Calculated properties

Compound; Space group; Case; Functional; Remark; Result; experimental value
KTlS5; Cm, monoclinic; -; DFT (LDA); -; "transverse speed of sound in a polycrystal 1.632 km/s; elastic Debye temperature 187.6 K"; -
SiC; Imm2; -; DFT-PBEsol; -; volume 11.3 Å³/atom; SiC (R3m): volume 10.33 Å³/atom (diffraction)
MgZn5S5Se; Cm, monoclinic; -; DFT-PBEsol; -; mean electron effective mass 0.17 m_e; -
MgZn3S2Se2; R-3m, rhombohedral; on the lattice of MgCd3S2Se2; DFT-PBEsol; -; density of states within about 0.2 eV of the Fermi level 0.169 states/eV per atom; -
TaIr2Cu; I4/mmm, tetragonal; +1.6% biaxial strain in the (001) plane, other dimensions held; PET-MAD-S 1.6 (machine-learned potential); without LO-TO splitting; highest zone-center phonon frequency 174 cm-1; -
AgAlO2; P63/mmc, hexagonal; -; DFT-r2SCAN; without LO-TO splitting; highest zone-center phonon frequency 807 cm-1; AgAlO2 (3-layer polytype, R-3m): highest zone-centre phonon 711 cm⁻¹ (powder, Raman)
Sc4In2N; I4/mmm; -; MACE-MPA-0 (machine-learned potential); -; "elastic constant C11 109.2 GPa; elastic constant C12 44.41 GPa; elastic constant C13 35.43 GPa; elastic constant C33 123.6 GPa; elastic constant C44 -15.19 GPa"; -
Mg7Sn; Fm-3m, cubic; -; SOGGA; doubtful: the k-mesh, or the interpolation on it, may be too coarse; density of states within about 0.2 eV of the Fermi level 0.465 states/eV per atom; -